LaOBiS2 (P4/nmm)
functional: rev-vdW-DF2
volume: 22.8 Å³/atom

Sr2BeP2 (Cmc21), (100) surface, 5.9 Å film
functional: r2SCAN meta-GGA
electron affinity: 2.65 eV

Zr2Ge (I4/mcm, No. 140)
functional: r2SCAN meta-GGA
density of states within about 0.2 eV of the Fermi level: 0.454 states/eV per atom

V2UO6 (P-31m, No. 162), (11-20)-oriented surface, d_slab = 4.9 Å
functional: DFT (PBEsol)
net moment: 0.05 μB/atom

MoW (P4/nmm, No. 129), (100)-oriented surface, d_slab = 8.9 Å
functional: DFT (PBEsol)
surface energy: 3.35 J/m2

Ga3CrTi4 (I4/mmm, No. 139), (100)-oriented surface, d_slab = 10.7 Å
functional: r2SCAN meta-GGA
mean distance to the nearest neighbour: 2.622 Å
distance between the film's outermost nuclei: 9.106 Å
shortest distance between two atoms: 2.416 Å

SiGe (R3, No. 146), neutral Si vacancy defect (VSi) (next to 2 Ge and 2 Si), 32-atom simulation cell
functional: r2SCAN+SOC
calculated gap between filled and empty levels: 0.000 eV

Pt3CaB (P4mm, No. 99)
functional: r2SCAN meta-GGA
lattice constant a: 3.988 Å
lattice constant c: 4.937 Å

Sn2ZnAg6 (Immm, No. 71), (110)-oriented surface, d_slab = 8.5 Å
functional: DFT (PBEsol)
work function: 4.33 eV

Sc3ZnN2 (P63/mmc), Cd substituting for Zn, 1 in 8
functional: PET-OMat-S (machine-learned potential)
substitution energy: -0.09 eV

In3Zn4Sr2Ge (C222, No. 21), Au on the Zn site (AuZn) (site 2 of 3), 1 in every 12 substituted
functional: PET-OMat-S (machine-learned potential)
substitution energy: -0.47 eV

Sc8As3Te4S (R-3m), neutral H interstitial, 32-atom cell, from the pure elements
functional: r2SCAN meta-GGA
defect formation energy: 0.51 eV

SrNiF4 (Cmc21), (010) surface, 21.5 Å film
functional: r2SCAN+rVV10
remark: not the ground state; doubtful: it includes the strain energy of another functional's geometry
surface energy: 0.55 J/m2

AgO (C2/c)
functional: DFT (PBEsol)
remark: doubtful: it relaxed to a cell whose proportions differ from the given one's by over 8%
volume: 14.6 Å³/atom
experiment: volume = 13.33 Å³/atom (diffraction)

Hf2B3 (Cmcm)
functional: HSE06 hybrid DFT
density of states within about 0.4 eV of the Fermi level: 0.204 states/eV per atom

GaV3N (Cmcm, No. 63), neutral Ga antisite on the vanadium site (Ga(V)) (site 2 of 2), 30-atom simulation cell
functional: r2SCAN meta-GGA
density of states within about 0.4 eV of the Fermi level: 0.667 states/eV per atom

Al2Ca4N (I4_1/amd, No. 141), (110)-oriented surface, d_slab = 8.5 Å
functional: r2SCAN+D3(BJ)-ATM
surface energy: 1.08 J/m2

Zr5CaN6, (010) slab, ~15 Å slab cut parallel to the {110} planes of the cubic parent structure
functional: HSE06 hybrid DFT
work function: 2.59 eV

Sn2Zn3Au2 (P6_3/mmc, No. 194), Ga on the Sn site (GaSn), 1 in every 12 substituted
functional: DFT (PBEsol)
substitution energy: -0.12 eV

InPdCa (P31m, No. 157), Pt on the Pd site (PtPd) (next to 3 Ca and 6 In), 1 in every 9 substituted
functional: DFT (PBEsol)
density of states within about 0.4 eV of the Fermi level: 0.492 states/eV per atom

ULi2N2 (P-3m1, No. 164), (11-20)-oriented surface, d_slab = 6.9 Å
functional: r2SCAN meta-GGA
surface energy: 1.10 J/m2

Zr2GaSb3 (P-4m2), Ta substituting for Zr, 1 in 8
functional: HSE06 hybrid DFT
density of states within about 0.4 eV of the Fermi level: 0.287 states/eV per atom

Mo5Sc (Cmmm, No. 65), (100)-oriented surface, d_slab = 11.1 Å
functional: r2SCAN+SOC
density of states within about 0.2 eV of the Fermi level: 0.776 states/eV per atom

calcite-type aluminum orthoborate, Ni on the Al site (NiAl), 1 in every 8 substituted
functional: DFT (PBEsol)
net spin moment of the cell: 0.999 μB
largest spin moment on one atom: 0.771 μB

chalcopyrite zinc tin arsenide, Cd on the Sn site (CdSn), 1 in every 10 substituted
functional: DFT-LDA
calculated gap between filled and empty levels: 0.000 eV

ZnCd5S3Se3 (R3, No. 146), neutral Se vacancy defect (VSe) (site 1 of 3), 24-site supercell, all Δμ = 0 relative to the elemental phases
functional: HSE06 hybrid DFT
remark: doubtful: it includes the strain energy of another functional's geometry
defect formation energy: 2.89 eV

Zn2YGe2 (Cmcm, No. 63), (001)-oriented surface, d_slab = 6.0 Å
functional: mBEEF
remark: doubtful: it includes the strain energy of another functional's geometry
surface energy: 1.09 J/m2

W3V3Ge2 (R32, No. 155), (10-10)-oriented surface, d_slab = 7.9 Å
functional: HSE06 hybrid DFT
remark: doubtful: it includes the strain energy of another functional's geometry
surface energy: 2.83 J/m2

SnNi2BaSb (P4/nmm, No. 129)
functional: PBEsol+DMFT
largest lasting moment of a d shell in the paramagnet: 0.131 μB
largest instantaneous moment of a d shell: 0.965 μB

SnAg2SSe2 (Cm, No. 8), Hg on the Ag site (HgAg), 1 in every 12 substituted
functional: HSE06 hybrid DFT
calculated widest gap near the Fermi level: 0.591 eV
calculated gap between filled and empty levels: 0.000 eV

Ta3HfSb4 (R3, No. 146)
functional: DFT (PBEsol)
volume: 19.9 Å³/atom

SC16 gallium arsenide, (001)-oriented surface, d_slab = 10.4 Å
functional: WC
ionization energy: 4.80 eV
experiment: GaAs (F-43m): ionisation energy = 5.58 eV ((001) face, c(4x4) reconstruction, work function plus Fermi level position 0.73 eV)